First-principles data

In experiments on BaTiO3 (R3m), the highest zone-centre phonon is 522 cm⁻¹ (single crystal, Raman scattering). rhombohedral BaTiO3 was studied in r2SCAN+D3(BJ)-ATM (remark: without LO-TO splitting), where its highest optical phonon frequency at Γ equals 536 cm⁻¹.
Ba2Si3O8 (P21, No. 4) (+1.5% biaxial strain in the (001) plane, other dimensions held) was studied in r2SCAN+D3(BJ)-ATM (remark: without LO-TO splitting), where its highest optical phonon frequency at Γ equals 1160 cm⁻¹.
Within PET-OMAD-S (machine-learned potential), InGa5BSb7 (R3m) (remark: without LO-TO splitting) is found to have a highest optical phonon frequency at Γ of 528 cm⁻¹.
Within PBEsol, BeMg3Se2Te2 (Pmm2, No. 25) (remark: without LO-TO splitting) is found to have a highest optical phonon frequency at Γ of 454 cm⁻¹.
Within PET-MAD-S 1.6 (machine-learned potential), YScGa6 (P4/mmm, No. 123) (remark: without LO-TO splitting) is found to have a highest optical phonon frequency at Γ of 229 cm⁻¹.
Within r2SCAN+D3(BJ), SbO2IF8 (P21/c, No. 14) (at 4 GPa) (remark: without LO-TO splitting) is found to have a highest optical phonon frequency at Γ of 861 cm⁻¹.
Within r2SCAN, Mo15Sn2Se19 (R-3c, No. 167) (-3% biaxial strain in the (0001) plane, other dimensions held) (remark: without LO-TO splitting) is found to have a highest optical phonon frequency at Γ of 316 cm⁻¹.
PbAu2SiSe4 (I222, No. 23) was studied in PBEsol (remark: doubtful: it relaxed to a cell whose proportions differ from the given one's by over 8%; without LO-TO splitting), where its highest optical phonon frequency at Γ equals 400 cm⁻¹.
Within PBEsol, Na2CdSTe (P3m1, No. 156) (remark: without LO-TO splitting) is found to have a highest optical phonon frequency at Γ of 252 cm⁻¹.
Within MACE-MPA-0 (machine-learned potential), KCuMnCl6 (P312, No. 149) (remark: without LO-TO splitting) is found to have a highest optical phonon frequency at Γ of 276 cm⁻¹.
Li2CdGeS4 (I-42m) was studied in PBEsol (remark: without LO-TO splitting), where its highest optical phonon frequency at Γ equals 394 cm⁻¹.
Within MACE-MPA-0 (machine-learned potential), Na2SiSe3 (P21/c, No. 14) (remark: without LO-TO splitting) is found to have a highest optical phonon frequency at Γ of 474 cm⁻¹.
Within MACE-MPA-0 (machine-learned potential), RuNi3GeSi3 (R3, No. 146) (remark: without LO-TO splitting) is found to have a highest optical phonon frequency at Γ of 326 cm⁻¹.
Au3Ag6Sn2Bi (P3m1) was studied in PET-OMat-S (machine-learned potential) (remark: without LO-TO splitting), where its highest optical phonon frequency at Γ equals 127 cm⁻¹.
Experiment gives unstrained CdO (rocksalt, Fm-3m) a highest zone-centre phonon of 262 cm⁻¹ (infrared measurements). wurtzite CdO (P63mc, No. 186) (-1% uniaxial strain along [11-20]) was studied in PBEsol (remark: without LO-TO splitting), where its highest optical phonon frequency at Γ equals 436 cm⁻¹.
Within PET-OMat-S (machine-learned potential), NiRu2Cu5 (Pmmm) (remark: without LO-TO splitting) is found to have a highest optical phonon frequency at Γ of 267 cm⁻¹.
Ca4As2ClI (R-3m, No. 166) was studied in PET-OMat-S+D3(BJ) (machine-learned potential) (remark: without LO-TO splitting), where its highest optical phonon frequency at Γ equals 242 cm⁻¹.
Within SevenNet-0 (machine-learned potential), FeIrPdGa (F-43m, No. 216) (remark: without LO-TO splitting) is found to have a highest optical phonon frequency at Γ of 191 cm⁻¹.
Within PET-OMat-S (machine-learned potential), nickeline (NiAs) (P63/mmc, No. 194) (-1.5% biaxial strain in the (10-10) plane) (remark: without LO-TO splitting) is found to have a highest optical phonon frequency at Γ of 291 cm⁻¹.
Within MACE-MPA-0 (machine-learned potential), CuPTe3 (Cmc21, No. 36) (remark: without LO-TO splitting) is found to have a highest optical phonon frequency at Γ of 205 cm⁻¹.
C4H11NO2 (P21/c, No. 14) (at 3 GPa) was studied in rVV10 (remark: without LO-TO splitting), where its highest optical phonon frequency at Γ equals 3387 cm⁻¹.
Within r2SCAN+D3(BJ), C6H10N2O4 (Ibam) (remark: without LO-TO splitting) is found to have a highest optical phonon frequency at Γ of 3235 cm⁻¹.
Within SevenNet-l3i5 (machine-learned potential), Ir2Ag3 (R-3m, No. 166) (remark: without LO-TO splitting) is found to have a highest optical phonon frequency at Γ of 162 cm⁻¹.
Y2BiN2 (I4/mmm, No. 139) was studied in PBEsol (remark: without LO-TO splitting), where its highest optical phonon frequency at Γ equals 551 cm⁻¹.
Within PBEsol, TaRuFeIn (F-43m) (remark: without LO-TO splitting) is found to have a highest optical phonon frequency at Γ of 243 cm⁻¹.
Fe4CuPd2Ni (P4/mmm, No. 123) was studied in MACE-MPA-0 (machine-learned potential) (remark: without LO-TO splitting), where its highest optical phonon frequency at Γ equals 229 cm⁻¹.
Within MACE-MPA-0 (machine-learned potential), In2Al4N5P (P3m1, No. 156) (remark: without LO-TO splitting) is found to have a highest optical phonon frequency at Γ of 748 cm⁻¹.
Hf4FeGa (P4/mcc, No. 124) was studied in PBEsol (remark: without LO-TO splitting), where its highest optical phonon frequency at Γ equals 256 cm⁻¹.
PuIn2 (Fd-3m, No. 227) was studied in HSE06 (remark: doubtful; without LO-TO splitting), where its highest optical phonon frequency at Γ equals 234 cm⁻¹.
Within SevenNet-l3i5+D3(BJ) (machine-learned potential), BeOsSi (I4mm, No. 107) (remark: without LO-TO splitting) is found to have a highest optical phonon frequency at Γ of 549 cm⁻¹.
Within rVV10, C6H16Cu2N2O12 (P-1, No. 2) (at 1 GPa) (remark: without LO-TO splitting) is found to have a highest optical phonon frequency at Γ of 3390 cm⁻¹.
Y3Tl (Pm-3m, No. 221) (+1.5% biaxial strain in the (111) plane) was studied in LDA (remark: without LO-TO splitting), where its highest optical phonon frequency at Γ equals 176 cm⁻¹.